The Be_N defect in monoclinic AgNCO (space group #11) (1 of 12 replaced) was studied in HSE06+D3(BJ) (remark: doubtful), where its calculated largest gap near E_F equals 1.272 eV.
oP10-FeB₄ (010) (d_slab = 7.9 Å) was studied in GGA-PBEsol, where its surface energy γ equals 3.94 J m⁻².
Within DFT-LDA, monoclinic SnSSe (space group #10) is found to have a calculated E_g of 0.76 eV. When SnSSe (alloy, P-3m1) is measured, the band gap is 1.59 eV (nanostructure, diffuse reflectance).
monoclinic LiCsTeBr₂Cl₄ (space group #5) was studied in GGA-PBEsol, where its aggregate shear-wave velocity V_S equals 1.157 km/s and its θ_D from elastic constants equals 120.0 K.
Within HSE06 hybrid DFT, a nanosheet of monoclinic GaCrSe₃ (space group #11) (layer number N = 1) (remark: doubtful: it includes the strain energy of another functional's geometry) is found to have a formation energy from the elements of -0.76 eV per atom.
hexagonal Cu₂Co₅Ru (space group #187) was studied in WC (remark: doubtful: it includes the strain energy of another functional's geometry), where its formation energy from the elements equals 0.15 eV per atom.
rhombohedral Mn₂InBiO₆ (space group #146) was studied in TM, where its maximum site-projected spin moment equals 4.108 μB.
Within r2SCAN meta-GGA, hexagonal Au₂Sb (space group #194) is found to have a V/N of 21.9 Å³ per atom.
tetragonal WMoAgLaO₈ (space group #82) was studied in DFT-LDA (remark: doubtful: it includes the strain energy of another functional's geometry), where its mixing energy relative to LaAgMo₂O₈ and LaAgW₂O₈ in the I4̄ structure equals -0.733 meV atom⁻¹.
Within GGA-PBEsol, hexagonal SnPtMg (101̄0) (space group #189) (d_slab = 17.2 Å) is found to have a surface energy γ of 1.26 J m⁻².
The neutral Bᵢ defect in tetragonal SnNiRhLaAs (space group #129) (30-atom host supercell, chemical potentials taken from the elemental phases) was studied in HSE06 hybrid DFT (remark: doubtful: it includes the strain energy of another functional's geometry), where its E_f equals 1.35 eV.
The (110) surface of Mo2RhNi (space group Pmmm) (8.8 Å film) was studied in HSE06 hybrid DFT (remark: doubtful: it includes the strain energy of another functional's geometry), where its surface energy γ equals 2.65 J m⁻².
Within r2SCAN meta-GGA, the neutral Vac_Rh defect in monoclinic Al₂InNiRh₂Hf₃ (space group #8) (27-atom host supercell, chemical potentials taken from the elemental phases) is found to have an E_f of 3.18 eV.
rhombohedral LaMg₈Sb₆ (101̄1) (space group #148) (d_slab = 13.3 Å) was studied in GGA-PBEsol, where its mean density of states in a window of roughly ±0.2 eV centred on E_F equals 0.356 states/eV per atom.
Sb substituting for Ge in KGeCl3 (space group P21/m) (1 in 6) was studied in DFT-LDA (remark: doubtful: it includes the strain energy of another functional's geometry), where its substitution energy equals 1.53 eV.
Within optB88-vdW, orthorhombic TaCuRb₂Se₄ (010) (space group #70) (d_slab = 17.3 Å) is found to have an ionization energy of 4.46 eV.
Within r²SCAN+SOC, tetragonal InCa₄Sb (101) (space group #123) (d_slab = 17.2 Å) (remark: doubtful: the gap is so narrow that the bands may be crossed or inverted) is found to have a calculated E_g of 0.11 eV.
Within PET-MAD-S 1.6 (machine-learned potential), monoclinic Cd₃ZnY₂Mg (space group #8) is found to have a V/N of 23.1 Å³ per atom.
Within HSEsol+SOC, orthorhombic Y₄CSb₂ (space group #69) is found to have a mean density of states in a window of roughly ±0.4 eV centred on E_F of 0.634 states/eV per atom.
tetragonal Al₃Fe₂Mn (101) (space group #123) (d_slab = 5.4 Å) was studied in PET-OMat-S (machine-learned potential), where its surface energy γ equals 2.05 J m⁻².
A sheet of HfNAt (space group Pmmn) (1 layer) was studied in r²SCAN+D3(BJ), where its ionization energy equals 5.32 eV.
Within GGA-PBEsol, rock-salt InN (space group Fm-3m) is found to have a mean density of states in a window of roughly ±0.4 eV centred on E_F of 0.179 states/eV per atom.
Within PET-OMat-S (machine-learned potential), the neutral Vac_Zr defect in tetragonal SnZr₂SiTe₂ (space group #115) (24-atom host supercell, chemical potentials taken from the elemental phases) is found to have an E_f of 2.65 eV.
Within HSE06 hybrid DFT, tetragonal Zn₃Cu₂Nb (110) (space group #123) (d_slab = 4.0 Å) is found to have a calculated E_g of 0.00 eV.